Relaxed structures from a DFT study of Be on Ta's site in LiTaO3 (R3c)

They can include metastable forms and reference structures, such as a clean host or a free molecule. Learned potentials proposed many of the starting structures, and made any amorphous part.

A periodic cell (BeLi16O48Ta15, charge -3), relaxed in DD-RSH-CAM with forces of up to 0.10 eV/Å left:
80
Lattice="5.1374 -8.8982 0 -5.1374 -8.8982 0 -5.1374 -2.9661 -9.201" pbc="T T T"
Ta -5.139 -14.834 -8.51
Li -0.002 -11.865 -8.519
Ta -7.736 -10.35 -8.497
Ta -2.586 -10.426 -8.496
Ta -5.089 -5.923 -8.498
O -4.166 -19.393 -7.656
O -1.67 -11.705 -7.651
O -4.436 -4.49 -7.659
O -4.056 -16.05 -7.552
O -6.737 -15.154 -7.558
O -4.621 -13.274 -7.564
O -4.254 -10.599 -7.552
O -7.051 -8.806 -7.557
O -1.563 -15.044 -7.489
O -6.738 -11.626 -7.478
O -1.97 -8.913 -7.491
O -4.104 -7.283 -7.55
Li -5.138 -8.903 -6.963
Li -1.998 -13.255 -6.734
Li -0.195 -9.434 -6.736
Li -2.933 -4.024 -6.731
Ta -2.574 -16.312 -6.223
Ta -5.135 -11.88 -6.222
Ta -2.559 -7.413 -6.222
O -3.561 -17.597 -5.235
O -3.127 -14.772 -5.234
O -6.177 -13.124 -5.225
O -3.526 -12.08 -5.232
Be 0.004 -11.866 -5.2
O -5.756 -10.332 -5.235
O -3.574 -8.718 -5.227
O -0.954 -7.69 -5.227
O -6.07 -7.634 -5.228
O -3.178 -5.905 -5.239
O -0.966 -13.074 -5.1
O -0.557 -10.417 -5.101
O -3.601 -3.2 -5.101
Li -2.495 -10.431 -4.7
Li 2.498 -10.422 -4.707
Li -5.129 -5.852 -4.706
Li 0.004 -5.935 -4.489
Ta -2.517 -13.336 -3.912
Ta -5.14 -8.901 -3.933
Ta -0.013 -8.95 -3.911
Ta -2.606 -4.413 -3.908
O -4.202 -13.574 -2.979
O 0.622 -7.363 -2.979
O -1.552 -5.751 -2.974
O -1.614 -18.023 -2.932
O -1.572 -14.641 -2.901
O 0.936 -13.581 -2.916
O -1.954 -11.806 -2.922
O -4.13 -10.179 -2.929
O 1.025 -10.193 -2.914
O -1.621 -9.11 -2.907
O -4.528 -7.377 -2.937
O -1.939 -2.932 -2.909
Li -2.521 -7.386 -2.27
Li 2.513 -7.395 -2.269
Li 0.005 -3.029 -2.273
Li -0.001 -11.87 -2.177
Ta 0.005 -14.868 -1.604
Ta -2.595 -10.371 -1.606
Ta 2.597 -10.366 -1.604
Ta 0.003 -5.933 -1.628
O -0.586 -13.3 -0.655
O -3.575 -11.727 -0.703
O 1.915 -8.829 -0.707
O -0.982 -7.238 -0.68
O -3.466 -6.133 -0.701
O 1.628 -6.132 -0.683
O -0.634 -4.42 -0.687
O -1.036 -16.08 -0.629
O 1.548 -11.655 -0.648
O -0.951 -10.629 -0.65
O -3.122 -8.849 -0.638
O -0.962 -1.757 -0.632
Li -2.557 -13.391 -0.046
Li -0.031 -8.89 -0.048
Li -2.532 -4.429 -0.046

A periodic cell (BeLi16O48Ta15, charge +1, net moment 2 μB), relaxed in DD-RSH-CAM with forces of up to 0.17 eV/Å left:
80
Lattice="5.1374 -8.8982 0 -5.1374 -8.8982 0 -5.1374 -2.9661 -9.201" pbc="T T T"
Li -5.149 -11.916 -9.134
Li -2.544 -7.459 -9.144
Li -0.035 -11.953 -9.016
Ta -5.182 -6.136 -8.6
Ta -5.16 -14.839 -8.492
Ta -7.811 -10.397 -8.393
Ta -2.55 -10.407 -8.442
O -4.235 -4.496 -7.885
O -4.264 -19.428 -7.462
O -4.085 -16.051 -7.489
O -6.777 -15.086 -7.529
O -1.546 -14.963 -7.464
O -4.566 -13.289 -7.525
O -1.49 -11.616 -7.45
O -4.184 -10.646 -7.478
O -7.114 -8.826 -7.51
O -1.968 -8.844 -7.521
O -4.15 -7.295 -7.525
O -6.744 -11.662 -7.432
Li -2.588 -13.292 -7.006
Li -7.672 -13.403 -6.924
Li -5.141 -8.951 -6.867
Li -5.128 -17.647 -6.844
Be -0.281 -11.118 -6.499
Ta -2.52 -16.293 -6.174
Ta -5.157 -11.883 -6.177
Ta -2.584 -7.428 -6.179
O 0.348 -12.411 -5.582
O -0.664 -10.155 -5.305
O -3.57 -17.493 -5.179
O -3.005 -14.674 -5.214
O -6.195 -13.159 -5.184
O -3.493 -12.139 -5.201
O -5.741 -10.347 -5.208
O -3.574 -8.713 -5.191
O -6.047 -7.657 -5.208
O -0.961 -7.564 -5.21
O -3.204 -5.869 -5.237
O -3.612 -3.19 -5.185
Li -2.532 -10.43 -4.656
Li -0.034 -6.021 -4.572
Li -2.575 -19.155 -4.533
Li -5.012 -6.106 -4.445
Ta -0.076 -8.977 -3.957
Ta -5.138 -8.94 -3.871
Ta -2.535 -4.573 -3.804
Ta -2.774 -13.349 -3.748
O -1.95 -11.826 -2.968
O 0.995 -10.193 -2.955
O -1.646 -18.061 -2.932
O -1.579 -14.59 -2.931
O 0.917 -13.622 -2.941
O -4.324 -13.549 -2.851
O -4.141 -10.213 -2.891
O -1.652 -9.132 -2.89
O -4.559 -7.379 -2.921
O 0.593 -7.353 -2.926
O -2.018 -2.965 -2.95
O -1.601 -5.847 -2.848
Li -0.016 -11.899 -2.333
Li 2.56 -7.463 -2.314
Li -0.1 -2.93 -2.26
Li -2.646 -7.482 -2.21
Ta -0.033 -14.859 -1.562
Ta -2.581 -10.372 -1.573
Ta 2.531 -10.398 -1.588
Ta -0.007 -6.137 -1.532
O -0.983 -1.81 -0.666
O -1.04 -16.146 -0.622
O -0.617 -13.327 -0.598
O -3.594 -11.722 -0.648
O 1.517 -11.693 -0.633
O -0.965 -10.624 -0.61
O -3.18 -8.859 -0.593
O 1.964 -8.89 -0.579
O -3.537 -6.197 -0.609
O 1.619 -6.189 -0.599
O -0.682 -4.499 -0.631
O -1.019 -7.3 -0.524
Li 2.481 -13.409 -0.026

A periodic cell (BeLi16O48Ta15, charge +1), relaxed in DD-RSH-CAM with forces of up to 0.11 eV/Å left:
80
Lattice="5.1374 -8.8982 0 -5.1374 -8.8982 0 -5.1374 -2.9661 -9.201" pbc="T T T"
Li -5.151 -11.914 -9.132
Li -2.542 -7.456 -9.143
Li -0.038 -11.959 -9.011
Ta -5.185 -6.131 -8.591
Ta -5.159 -14.838 -8.492
Ta -7.81 -10.397 -8.395
Ta -2.552 -10.406 -8.443
O -4.274 -4.487 -7.835
O -4.263 -19.425 -7.467
O -4.084 -16.054 -7.493
O -6.778 -15.086 -7.529
O -1.552 -14.966 -7.458
O -4.564 -13.289 -7.524
O -1.492 -11.611 -7.45
O -4.184 -10.647 -7.478
O -7.114 -8.829 -7.509
O -1.965 -8.843 -7.524
O -4.148 -7.297 -7.523
O -6.743 -11.664 -7.431
Li -2.581 -13.292 -7.004
Li -7.674 -13.405 -6.926
Li -5.14 -8.952 -6.866
Li -5.127 -17.648 -6.846
Be -0.277 -11.12 -6.503
Ta -2.519 -16.293 -6.175
Ta -5.157 -11.884 -6.176
Ta -2.587 -7.432 -6.18
O 0.374 -12.421 -5.611
O -0.658 -10.16 -5.305
O -3.572 -17.493 -5.181
O -3.011 -14.677 -5.213
O -6.185 -13.162 -5.18
O -3.487 -12.137 -5.204
O -5.743 -10.348 -5.208
O -3.573 -8.714 -5.187
O -6.048 -7.659 -5.208
O -0.962 -7.568 -5.211
O -3.2 -5.869 -5.24
O -3.599 -3.189 -5.191
Li -2.528 -10.43 -4.656
Li -0.036 -6.025 -4.578
Li -2.573 -19.152 -4.53
Li -5.007 -6.107 -4.451
Ta -0.075 -8.971 -3.956
Ta -5.139 -8.94 -3.87
Ta -2.535 -4.572 -3.806
Ta -2.777 -13.35 -3.749
O -1.948 -11.83 -2.969
O 0.997 -10.191 -2.956
O -2.016 -2.964 -2.95
O -1.649 -18.06 -2.934
O -1.576 -14.588 -2.935
O 0.917 -13.619 -2.942
O -4.326 -13.547 -2.85
O -4.141 -10.213 -2.89
O -1.649 -9.135 -2.89
O -4.557 -7.38 -2.921
O 0.589 -7.348 -2.926
O -1.606 -5.85 -2.851
Li -0.013 -11.897 -2.335
Li 2.557 -7.46 -2.317
Li -0.1 -2.926 -2.263
Li -2.647 -7.487 -2.206
Ta -0.033 -14.858 -1.566
Ta -2.58 -10.376 -1.574
Ta 2.531 -10.398 -1.587
Ta -0.015 -6.128 -1.532
O -0.981 -1.805 -0.665
O -1.049 -16.138 -0.63
O -0.614 -13.327 -0.599
O -3.595 -11.717 -0.644
O 1.518 -11.695 -0.634
O -0.965 -10.624 -0.607
O -3.182 -8.864 -0.589
O 1.964 -8.891 -0.577
O -3.536 -6.197 -0.61
O 1.613 -6.184 -0.597
O -0.682 -4.496 -0.624
O -1.022 -7.304 -0.529
Li 2.478 -13.416 -0.032

A periodic cell (BeLi16O48Ta15, net moment 1 μB), relaxed in DD-RSH-CAM:
80
Lattice="5.1374 -8.8982 0 -5.1374 -8.8982 0 -5.1374 -2.9661 -9.201" pbc="T T T"
Li -7.654 -16.296 -9.161
Li -7.652 -7.403 -9.164
Li 0.127 -11.794 -8.929
Ta -5.11 -14.848 -8.49
Ta -7.699 -10.333 -8.509
Ta -2.49 -10.46 -8.402
Ta -5.128 -5.903 -8.442
O -4.17 -19.343 -7.757
O -4.108 -16.137 -7.53
O -6.753 -15.099 -7.526
O -1.636 -15.074 -7.521
O -4.57 -13.325 -7.489
O -1.576 -11.767 -7.465
O -6.715 -11.672 -7.518
O -4.176 -10.629 -7.494
O -7.03 -8.825 -7.522
O -4.1 -7.206 -7.482
O -1.92 -8.903 -7.433
O -4.609 -4.404 -7.426
Li -5.057 -17.88 -6.971
Li -7.731 -13.366 -7.032
Li -5.111 -8.882 -6.904
Li -2.688 -13.413 -6.822
Be -0.501 -12.477 -6.482
Ta -2.554 -16.333 -6.189
Ta -5.189 -11.826 -6.203
Ta -2.534 -7.427 -6.181
O 0.268 -11.3 -5.51
O -1.168 -13.297 -5.307
O -3.591 -17.639 -5.226
O -3.251 -14.852 -5.218
O -6.338 -13.058 -5.227
O -3.619 -12.14 -5.185
O -0.594 -10.415 -5.159
O -5.757 -10.301 -5.22
O -3.569 -8.696 -5.207
O -0.93 -7.658 -5.159
O -6.085 -7.635 -5.189
O -3.159 -5.847 -5.22
Li -0.001 -14.762 -4.653
Li -5.046 -14.792 -4.547
Li -2.665 -10.469 -4.548
Li -2.487 -19.094 -4.448
Ta -2.501 -13.384 -3.946
Ta -5.1 -8.879 -3.876
Ta 0.084 -8.799 -3.805
Ta -2.47 -4.621 -3.772
O 0.935 -13.552 -3
O -1.958 -11.835 -2.953
O -1.999 -2.957 -2.956
O -1.598 -18.045 -2.913
O -1.534 -14.653 -2.897
O -4.204 -13.627 -2.932
O -4.093 -10.195 -2.935
O 1.055 -10.186 -2.932
O -1.559 -9.15 -2.933
O -4.492 -7.374 -2.909
O -1.501 -5.848 -2.885
O 0.745 -7.37 -2.845
Li -5.088 -11.894 -2.315
Li 0.017 -11.859 -2.341
Li -2.462 -16.318 -2.212
Li -2.512 -7.479 -2.182
Ta 0.027 -14.84 -1.581
Ta -2.541 -10.398 -1.591
Ta 2.604 -10.391 -1.565
Ta 0.14 -5.899 -1.489
O -3.1 -8.842 -0.676
O -3.42 -6.098 -0.732
O -0.983 -16.11 -0.589
O -0.582 -13.308 -0.628
O 1.582 -11.668 -0.599
O -3.553 -11.643 -0.565
O -0.916 -10.632 -0.629
O 1.999 -8.858 -0.607
O -0.916 -7.223 -0.65
O -0.576 -4.399 -0.601
O -0.921 -1.74 -0.623
O 1.71 -6.131 -0.525
Li 0.005 -8.881 -0.005

A periodic cell (BeLi16O48Ta15, charge +2, atomic moments summing to 0.9 μB), relaxed in r2SCAN with forces of up to 0.16 eV/Å left:
80
Lattice="5.1374 -8.8982 0 -5.1374 -8.8982 0 -5.1374 -2.9661 -9.201" pbc="T T T"
Li -2.587 -16.283 -9.148
Li -5.139 -11.834 -9.125
Li -2.574 -7.391 -9.132
Ta -5.155 -14.801 -8.46
Ta -7.77 -10.382 -8.454
Ta -5.12 -5.842 -8.452
Ta -2.533 -10.417 -8.448
O -4.485 -4.315 -7.574
O -4.261 -19.458 -7.527
O -4.124 -16.097 -7.481
O -6.77 -15.026 -7.455
O -1.628 -14.99 -7.47
O -4.514 -13.287 -7.468
O -6.735 -11.685 -7.479
O -1.538 -11.693 -7.487
O -4.206 -10.591 -7.485
O -1.902 -8.864 -7.481
O -7.088 -8.838 -7.489
O -4.122 -7.195 -7.489
Be -0.002 -11.822 -7.41
Li -5.084 -17.753 -6.969
Li -2.568 -13.277 -6.9
Li -5.135 -8.874 -6.929
Li -2.629 -4.433 -6.876
Ta -2.54 -16.294 -6.205
Ta -5.16 -11.823 -6.188
Ta -2.583 -7.449 -6.188
O -3.621 -17.614 -5.212
O -3.132 -14.716 -5.203
O -6.228 -13.13 -5.199
O -3.5 -12.078 -5.191
O -5.825 -10.32 -5.198
O -3.588 -8.755 -5.21
O -0.902 -7.716 -5.207
O -6.058 -7.591 -5.197
O -0.626 -13.164 -5.059
O 0.039 -11.989 -5.108
O -3.157 -5.926 -5.147
O -3.729 -3.199 -5.118
Li -5.145 -14.792 -4.961
Li 2.498 -10.354 -4.547
Li -5.02 -6.019 -4.461
Li -2.751 -10.386 -4.418
Ta -5.173 -8.885 -3.911
Ta -2.709 -13.34 -3.791
Ta 0.11 -8.675 -3.76
Ta -2.494 -4.57 -3.782
O -1.917 -11.776 -2.966
O 0.996 -10.195 -2.97
O -1.586 -9.14 -2.998
O -1.628 -17.983 -2.857
O -1.569 -14.595 -2.906
O 0.942 -13.564 -2.88
O -4.146 -10.164 -2.874
O -4.534 -7.385 -2.862
O -1.975 -2.925 -2.936
O -4.265 -13.484 -2.823
O 0.766 -7.273 -2.809
O -1.533 -5.843 -2.836
Li 0.006 -11.839 -2.276
Li -2.474 -16.256 -2.177
Li -2.586 -7.469 -2.241
Li -0.058 -2.893 -2.221
Ta -2.529 -10.392 -1.582
Ta 2.522 -10.387 -1.579
Ta -0.004 -14.774 -1.549
Ta -0.005 -5.889 -1.41
Li -5.127 -8.884 -1.031
O -3.163 -8.807 -0.682
O -0.935 -1.697 -0.661
O -1.03 -16.138 -0.641
O -0.671 -13.271 -0.58
O -3.555 -11.676 -0.608
O 1.542 -11.698 -0.603
O -0.906 -10.554 -0.596
O 1.915 -8.851 -0.594
O -3.504 -6.107 -0.583
O -0.982 -7.244 -0.546
O 1.654 -6.088 -0.533
O -0.68 -4.364 -0.549

A periodic cell (BeLi16O48Ta15, charge -2, atomic moments summing to 0.8 μB), relaxed in r2SCAN with forces of up to 0.13 eV/Å left:
80
Lattice="5.1374 -8.8982 0 -5.1374 -8.8982 0 -5.1374 -2.9661 -9.201" pbc="T T T"
Li -5.195 -11.863 -9.173
Li -7.654 -7.416 -9.18
Li 0.016 -11.885 -8.737
Ta -2.669 -10.266 -8.565
Ta -5.129 -14.842 -8.474
Ta -7.759 -10.371 -8.48
Ta -5.094 -5.925 -8.475
O -1.757 -11.847 -7.79
O -4.214 -19.426 -7.632
O -4.434 -4.483 -7.618
O -4.13 -16.153 -7.51
O -6.77 -15.086 -7.52
O -1.624 -15.062 -7.521
O -4.51 -13.299 -7.521
O -6.708 -11.686 -7.516
O -4.267 -10.542 -7.54
O -1.897 -8.931 -7.465
O -7.037 -8.833 -7.539
O -4.094 -7.322 -7.547
Li -5.159 -8.881 -6.877
Li -2.807 -4.164 -6.777
Li -2.313 -13.347 -6.749
Li -0.047 -9.195 -6.747
Ta -2.571 -16.326 -6.209
Ta -5.141 -11.871 -6.205
Ta -2.57 -7.4 -6.182
O -3.167 -14.765 -5.255
Be 0.005 -11.863 -5.312
O -3.547 -17.641 -5.213
O -6.17 -13.162 -5.232
O -0.985 -13.078 -5.173
O -3.506 -12.038 -5.225
O -5.795 -10.332 -5.223
O -3.566 -8.747 -5.216
O -0.931 -7.652 -5.214
O -6.052 -7.622 -5.22
O -3.232 -5.907 -5.21
O -0.574 -10.408 -5.137
O -3.582 -3.182 -5.133
Li -0.037 -14.761 -4.662
Li -2.612 -1.51 -4.678
Li -2.508 -10.396 -4.627
Li 0.026 -5.924 -4.558
Ta -2.502 -13.323 -3.922
Ta -0.019 -8.968 -3.91
Ta -5.135 -8.905 -3.894
Ta -2.633 -4.39 -3.927
O -4.208 -13.562 -2.987
O 0.663 -7.382 -2.966
O -1.577 -5.788 -2.98
O -1.638 -17.991 -2.903
O -1.548 -14.669 -2.932
O 0.919 -13.535 -2.895
O -1.91 -11.81 -2.904
O -4.141 -10.226 -2.921
O 1.012 -10.216 -2.862
O -1.656 -9.103 -2.911
O -4.486 -7.377 -2.923
O -1.903 -2.923 -2.909
Li -2.583 -16.281 -2.35
Li -2.555 -7.409 -2.251
Li 0.037 -3.018 -2.252
Li -0.008 -11.857 -2.181
Ta -0.07 -5.938 -1.686
Ta 0.011 -14.854 -1.586
Ta -2.583 -10.376 -1.586
Ta 2.612 -10.409 -1.588
O -3.56 -11.752 -0.68
O -0.988 -7.271 -0.683
O -3.453 -6.11 -0.672
O 1.65 -6.113 -0.684
O -0.645 -4.425 -0.688
O -1.024 -16.116 -0.627
O -0.634 -13.297 -0.63
O 1.581 -11.706 -0.607
O -0.93 -10.603 -0.61
O -3.2 -8.853 -0.632
O 1.929 -8.871 -0.591
O -0.903 -1.724 -0.633
Li -2.564 -13.305 -0.041
